## triclinic C28H30O2S2 (P-1), under 2 GPa pressure
r2SCAN+D3(BJ) results
remark: doubtful: the cell isn't fully relaxed
directional harmonic mean hole mass ⟨1/m_h*⟩⁻¹: 1.702 m₀

## trigonal ScGe2SbTe5 (P3m1), under 2 GPa pressure
rev-vdW-DF2 results
remark: doubtful: the gap is so narrow that the bands may be inverted
directional harmonic mean hole mass ⟨1/m_h*⟩⁻¹: 0.073 m₀

## cubic ordered RbMg0.5Cd0.5F3 (Fm-3m), +2% biaxial (001) strain at constant perpendicular cell length
DFT-r2SCAN results
remark: doubtful: two programs disagree under PBEsol
directional harmonic mean hole mass ⟨1/m_h*⟩⁻¹: 2.895 m₀

## delafossite cuprous aluminate (R-3m), +1% axial strain in the [0001] direction
DFT (LDA) results
remark: doubtful
directional harmonic mean hole mass ⟨1/m_h*⟩⁻¹: 1.985 m₀
measured: unstrained CuAlO2 (delafossite 3R, R-3m): hole mass = 0.6 m_e (single crystal, in the basal plane, 300 K, ARPES)

## trigonal ordered Mg0.5Hg0.25Zn0.25S (P3m1)
TPSS results
directional harmonic mean hole mass ⟨1/m_h*⟩⁻¹: 0.460 m₀

## double perovskite barium zinc tungstate
DFT-PBEsol results
remark: doubtful
directional harmonic mean hole mass ⟨1/m_h*⟩⁻¹: 0.828 m₀

## K2GeBr6 (I4/m)
LAK results
remark: doubtful
directional harmonic mean hole mass ⟨1/m_h*⟩⁻¹: 1.433 m₀

## triclinic CH8N4O4Se (P-1), keeping the CH8N4O4S lattice
rVV10 results
remark: doubtful
directional harmonic mean hole mass ⟨1/m_h*⟩⁻¹: 4.493 m₀